DFT results

DFT (PBE) predicts that Mg4GeSiO8 (C2/m, monoclinic) (remark: doubtful) has an orientationally averaged effective hole mass (harmonic average) of 3.236 m₀.
SevenNet-l3i5+D3(BJ) (machine-learned potential) predicts that Pb2ZrTiO6 (Pmm2) has a minimum optical phonon frequency ω_min at the Γ point (imaginary modes negative) of -48.13 1/cm.
HSE06@PBE predicts that AlInO3 (R3c, rhombohedral) (-1.6% (0001) biaxial strain) has a computed bandgap energy of 4.19 eV.
Experimentally, AlTaO4 (C2/m) has a volume of 11.73 Å³/atom (diffraction). MACE-MPA-0 (machine-learned potential) predicts that aluminium tantalate (P-4m2, tetragonal) has an atomic volume of 10.2 Å³ per atom.
DFT (LDA) predicts that IrCuAl (Fmmm, orthorhombic) has a mean density of states in a window of roughly ±0.2 eV centred on EF of 0.495 states/eV per atom.
MACE-MPA-0+D3(BJ) (machine-learned potential) gives CdHgS2 (P-4m2) an E − E(R3m ordering) of 0.357 meV atom⁻¹.
DFT (PBEsol) gives Ga2Al2N3Sb (Pm, monoclinic) a mean bond length between the Sb site and its 4 nearest neighbours of 2.742 Å.
PBE+D3(BJ) predicts that Fe4SeTe3 (P4mm) has a formation energy per atom of -0.11 eV atom⁻¹.
DFT (PBEsol) gives Ti2NbVSi4 (Pmmm, orthorhombic) (-1.5% (001) biaxial strain) a mean density of states in a window of roughly ±0.2 eV centred on EF of 0.588 states/eV per atom, a strain energy of 2.803 meV atom⁻¹ and a direction-averaged in-plane stress σip (positive for tension) of -2.099 GPa.
PBE+D3(BJ) gives Ru2Se3Te (P3m1, trigonal) a mean density of states in a window of roughly ±0.2 eV centred on EF of 0.797 states/eV per atom.
DFT (PBEsol) gives Sr2CaF6 (Immm, orthorhombic) (at 15 GPa) an εs of 5.8.
DFT (PBEsol) gives tetragonal SrTiO3 (I4/mcm) (-1.5% uniaxial strain along [001]) (remark: doubtful) an orientationally averaged effective hole mass (harmonic average) of 1.347 m₀.
Experiment gives Al0.5In0.5N (alloy, wurtzite, P63mc) an optical gap of 2.56 eV (film, sputtered on sapphire, degenerate n-type 10^20-10^21 cm-3, Burstein-Moss shifted). PBE0@PBE predicts that InAlN2 (P3m1, trigonal) has a computed bandgap energy of 1.86 eV.
HSEsol predicts that Y2ScAlO6 (P-6m2) (+0.5% biaxial strain in the (0001) plane) has a computed bandgap energy of 4.84 eV.
DFT (LDA) predicts that Li2TaNbO6 (R-3, rhombohedral) has a bulk modulus B of 160 GPa.
As measured, unstrained TiN (Fm-3m) has a volume of 9.49 Å³/atom (diffraction). MEAM (force field) gives rock-salt TiN (Fm-3m) (+1% uniaxial strain along [110]) an atomic volume of 9.6 Å³ per atom.
PET-OMat-S (machine-learned potential) predicts that SbNbTe5 (Pm, monoclinic) has a formation energy per atom of 0.06 eV atom⁻¹.
PBE+D3(BJ) predicts that In2Al5 (R-3m, rhombohedral) has a mean density of states in a window of roughly ±0.2 eV centred on EF of 0.429 states/eV per atom.
In the lab, unstrained NiSb (P63/mmc) shows a volume of 17.28 Å³/atom (diffraction). DFT (r2SCAN) predicts that breithauptite (nickel monoantimonide) (+2% (0001) biaxial strain) has an atomic volume of 17.5 Å³ per atom.
PBE+D3(BJ) gives W2Mo2Se5Te3 (P3m1) (+3.6% shear strain between [11-20] and [1-100]) (remark: doubtful: the gap is so narrow that the bands may be inverted) an average electron effective mass of 0.66 m₀.
GW (G0W0 from PBEsol) gives KZnP (P6_3/mmc, hexagonal) (+2% biaxial strain in (0001), no Poisson relaxation) a computed minimum vertical band gap of 1.321 eV.
SevenNet-0+D3(BJ) (machine-learned potential) gives BaAl2TiO6 (R32, rhombohedral) a minimum optical phonon frequency ω_min at the Γ point (imaginary modes negative) of -300.2 1/cm.
optB88-vdW gives MgY2NiAg (Cmmm, orthorhombic) (remark: doubtful) a mean density of states in a window of roughly ±0.2 eV centred on EF of 0.684 states/eV per atom.
GFN1-xTB (tight binding) predicts that Mo2SSe3 (P3m1, trigonal) (remark: doubtful: it relaxed to a cell whose proportions differ from the given one's by over 8%) has an average electron effective mass of 0.89 m₀.
DFT (PBEsol) gives B2 MgSc (Pm-3m) a mean density of states in a window of roughly ±0.2 eV centred on EF of 1.237 states/eV per atom and a Fermi-surface average of vF of 3.069 10⁵ m/s.
DFT (PBE) gives ZrNbCN (P4mm) (P4mm order with 17% unlike pairs) a lattice parameter a of 3.220 Å, a length of lattice vector c of 18.18 Å, a ρ_calc of 7.407 g/cm3 and an average nearest-neighbor distance of 2.248 Å.
PBE+D3 gives Ca3Ga2O5Cl2 (I4/mmm, tetragonal) an orientationally averaged effective hole mass (harmonic average) of 1.413 m₀.
DFT (r2SCAN) gives Li2MgZrO4 (I-4m2, tetragonal) (-0.8% axial strain in the [001] direction) an atomic volume of 9.9 Å³ per atom.
PET-OMAD-S (machine-learned potential) gives TiNbCuRuAl4 (P-4m2) (+1.5% uniaxial strain along [100]) an atomic volume of 14.8 Å³ per atom.
DFT (r2SCAN) predicts that NiCu5 (C2/m, monoclinic) has an atomic volume of 11.3 Å³ per atom.
vdW-DF-cx gives Cd3HgSe4 (Cmmm) (remark: doubtful: it includes the strain energy of another functional's geometry) a formation energy per atom of -0.45 eV atom⁻¹.
EAM (force field) predicts that NiCu2Al (R-3m) has a Voigt–Reuss–Hill shear modulus of 26.96 GPa, a VRH Young's modulus of 72.46 GPa, a C11 of 124.7 GPa, a C12 of 56.23 GPa, a C13 of 43.54 GPa and a C33 of 160.9 GPa.